DFT results

1. NiPt₃As₈ (space group R3̄, no. 148): DFT-r2SCAN electronic DOS in a window of about ±0.4 eV centered on the Fermi energy 0.121 states/eV per atom, formation energy referenced to the Pa3̄ phases of PtAs₂ and NiAs₂ 10.76 meV per atom
2. silicon monophosphide (space group P3̄m1, no. 164), -2% biaxial strain in the (0001) plane: PET-OMat-S+D3(BJ) (machine-learned potential) cell volume per atom 18.8 Å³/atom; vs experiment: unstrained SiP (Cmc21): volume 20.64 Å³/atom (293 K, diffraction)
3. AgYPd2 (space group P4/mmm): DFT (LDA) electronic DOS in a window of about ±0.2 eV centered on the Fermi energy 0.309 states/eV per atom, average Fermi velocity 5.748 10⁵ m/s
4. VMnGa₂ (space group F4̄3m, no. 216), on the lattice of VMnAl2: PBEsol+DMFT highest long-lived on-site d-electron moment in the paramagnetic (PM) phase 0.274 μB, largest instantaneous d-shell moment m_inst 2.079 μB, mass enhancement factor 1.338
5. Ti2SnS5Se (space group P3m1): SCAN+rVV10 (remark: doubtful: the gap is so narrow that the bands may be crossed or inverted) calculated electronic band gap 0.04 eV
6. wurtzite-stannite Cu₂CdSiSe₄, +2% uniaxial strain along [010]: DFT-HSE06 lattice parameter along the a axis 7.979 angstrom, b-axis lattice constant 7.002 angstrom, lattice constant c 6.574 angstrom, D_calc 5.276 g cm⁻³, average nearest-neighbor distance 2.374 angstrom, shortest Se–neighbor distance in the first coordination shell 2.295 angstrom
7. Sr2SiO4 (space group I4/mmm): DFT-r2SCAN cell volume per atom 12.0 Å³/atom
8. nickel orthogermanate (space group Fd3̄m, no. 227), at 8 GPa: DFT-HSE06 calculated electronic band gap 3.95 eV